{"compound": "Ho2CN2O2", "space_group": "P-3m1, no. 164", "method": "SevenNet-0 (machine-learned potential)", "cell volume per atom [Å^3/atom]": 14.0}
{"compound": "Ca4N2HBr", "space_group": "R-3m, no. 166", "method": "rMS-RPBEl", "cell volume per atom [Å^3/atom]": 19.2}
{"compound": "Cs4Cu2PBi", "space_group": "Amm2", "method": "DFT-LDA", "cell volume per atom [Å^3/atom]": 33.3}
{"compound": "AlO", "space_group": "Imm2, no. 44", "method": "hybrid DFT (HSE06)", "cell volume per atom [Å^3/atom]": 14.6}
{"compound": "InTi2Si", "space_group": "P4/mmm, no. 123", "method": "TPSS", "cell volume per atom [Å^3/atom]": 16.4}
{"compound": "LiPt8", "space_group": "I4/mmm, no. 139", "method": "HISS", "cell volume per atom [Å^3/atom]": 14.5}
{"compound": "Sn3SeTe2", "space_group": "P-3m1, no. 164", "system": "+1% uniaxial deformation along [0001]", "method": "DFT (r2SCAN)", "cell volume per atom [Å^3/atom]": 30.7}
{"compound": "chalcopyrite AlCuTe2", "system": "(001) in-plane biaxial strain of -1.5%", "method": "hybrid DFT (HSE06)", "cell volume per atom [Å^3/atom]": 27.3}
{"compound": "MoTa3N2", "space_group": "P3m1, no. 156", "method": "hybrid DFT (HSE06)", "cell volume per atom [Å^3/atom]": 13.0}
{"compound": "Ta2FeKO6", "space_group": "Fm-3m, no. 225", "method": "DFT (r2SCAN)", "remark": "not the ground state", "cell volume per atom [Å^3/atom]": 12.5}
{"compound": "Mn3SeO8", "space_group": "P2, no. 3", "method": "DFT (PBEsol)", "remark": "not the ground state", "cell volume per atom [Å^3/atom]": 9.6}
{"compound": "CuCo3Al2", "space_group": "P4/mmm", "method": "DFT-LDA", "cell volume per atom [Å^3/atom]": 10.8}
{"compound": "AlPtV", "space_group": "P6_3/mmc, no. 194", "system": "non-spin-polarized", "method": "DFT-LDA", "cell volume per atom [Å^3/atom]": 13.8}
{"compound": "matlockite-type BaFCl", "space_group": "P4/nmm, no. 129", "method": "DFT (PBEsol)", "cell volume per atom [Å^3/atom]": 22.8, "measured": "volume 23.25 Å³/atom (diffraction)"}
{"compound": "NbScO4", "space_group": "I4_1/a, no. 88", "method": "SevenNet-0 (machine-learned potential)", "cell volume per atom [Å^3/atom]": 11.4}
{"compound": "MnNaAgTe2", "space_group": "F222, no. 22", "method": "DFT (PBEsol)", "cell volume per atom [Å^3/atom]": 26.1}
{"compound": "Ti2Sc2O7", "space_group": "Fd-3m, no. 227", "method": "DFT (PBEsol)", "cell volume per atom [Å^3/atom]": 10.6}
{"compound": "Pb3Mg2Se5", "space_group": "R-3m", "system": "-1% biaxial strain in the (11-20) plane", "method": "MACE-MPA-0 (machine-learned potential)", "cell volume per atom [Å^3/atom]": 26.0}
{"compound": "Mo3Se2S2Te2", "space_group": "Cm", "system": "at 4.5 GPa", "method": "rVV10", "cell volume per atom [Å^3/atom]": 20.3}
{"compound": "BiSbOS2", "space_group": "P4/nmm, no. 129", "method": "rev-vdW-DF2", "cell volume per atom [Å^3/atom]": 21.0}
{"compound": "Zr2PtPd3Si4", "space_group": "P-4m2", "method": "PET-OMat-S (machine-learned potential)", "cell volume per atom [Å^3/atom]": 16.2}
{"compound": "MgCu2Cl4", "space_group": "Aem2, no. 39", "method": "PET-MAD-S 1.6 (machine-learned potential)", "cell volume per atom [Å^3/atom]": 22.3}
{"compound": "Hf2AlN", "space_group": "R3m", "method": "MACE-MPA-0 (machine-learned potential)", "cell volume per atom [Å^3/atom]": 15.7}
{"compound": "rock-salt SnTe", "system": "+1% uniaxial deformation along [111]", "method": "vdW-DF-cx", "cell volume per atom [Å^3/atom]": 31.6, "measured": "unstrained SnTe (Fm-3m): volume 31.55 Å³/atom (diffraction)"}